Calculated properties

Formula, Symmetry, System, Method, Remark, Theoretical largest gap near EF [eV], Theoretical energy separation between the highest filled and lowest empty states [eV], observed
Zn6S5Se, P3m1, -, HSE06@PBE, -, 2.779, 2.779, -
MgZnSe2, P3m1, "Ga substituting for Mg, 25% Ga", r2SCAN meta-GGA, -, 1.570, 0.000, -
3R-copper indium oxide, -, "nitrogen substituting for oxygen (N_O), substitution level 1/14", DFT (PBE), -, 0.595, 0.000, -
Al3As2Sb, #156, -, DFT (PBEsol), -, 0.702, 0.702, -
indium gallium sulfide (InGa3S6), #146, "neutral indium antisite on the gallium site (In_Ga) (site 3 of 3), 30 atoms/cell", PBE0@PBE, -, 1.910, 1.910, -
lithium metagermanate, #36, "aluminum substituting for germanium (Al_Ge), substitution level 1/6", DFT (PBE), -, 3.470, 0.152, undoped Li2GeO3 (Cmc21): optical gap = 6.0 eV
Ge5SiN8, #82, "neutral silicon antisite on the germanium site (Si_Ge) (site 1 of 2), 28 atoms/cell", HSE06@PBE, -, 3.987, 3.987, -
In4Se3S, #156, -, HSE06@PBE, -, 1.026, 1.026, -
SnSiO4, #4, -, HSE06@PBE, -, 4.964, 4.964, -
cubic BAs, F-43m, "Se substituting for As, 1 in 16", r2SCAN meta-GGA, -, 1.452, 0.000, "undoped BAs (zincblende, F-43m): band gap = 1.82 eV"
Zn2SeS, P-4m2, "neutral Se vacancy, 32-atom cell", DFT-LDA, -, 1.944, 1.944, -
Al2MgS2Se2, #166, "ε_biaxial = -2.4%, strain plane (0001) in the ordered-cell basis", HSE06 hybrid DFT, -, 3.208, 3.208, -
H2P2ZrO6, -, 2D slab, DFT (PBE), -, 4.282, 4.282, -
Li4H3ZnN3, #44, "indium substituting for zinc (In_Zn), substitution level 1/4", DFT (PBE), -, 1.539, 0.000, -
tantalum niobium oxide (TaNbO5), #11, "neutral tantalum antisite on the niobium site (Ta_Nb), 28 atoms/cell", DFT (PBEsol), -, 1.916, 1.916, -
InKP2S7, #5, "neutral sulfur vacancy (V_S) (site 2 of 4), 33 atoms/cell", HSE06@PBE, -, 2.785, 2.785, -
CoAlO3, R-3, "Ga substituting for Al, 1 in 8", optB88-vdW, -, 1.237, 1.237, -
Pb3S2Se, #164, -, optB88-vdW, -, 0.544, 0.544, -
tungsten molybdenum telluride (W3MoTe8), #187, -, r2SCAN+rVV10, -, 0.920, 0.920, -
calcium zinc phosphide (CaZn2P2), #12, "silicon substituting for phosphorus (Si_P), 8.33% Si-doped, under +1.5% (11-20) epitaxial strain", PBE+D3, -, 0.497, 0.000, -
strontium nitride chloride, #166, "oxygen substituting for nitrogen (O_N), doped with 25% oxygen", LAK, -, 2.090, 0.000, -
Al2SeS, #187, "phosphorus substituting for selenium (P_Se), 1-in-8 doping, with -2.25% equibiaxial strain parallel to (0001)", PBE+D3, "doubtful: the moment doesn't fit the electron count, so bands are partly filled on this k-mesh", 0.489, 0.000, -
Al3AsSb2, #156, -, HSE06 hybrid DFT, -, 0.962, 0.962, -
hafnium zirconium titanium oxide (HfZrTi2O8), #6, "neutral oxygen vacancy (V_O) (site 1 of 8), 24 atoms/cell", PBEsol+U, -, 2.714, 0.733, -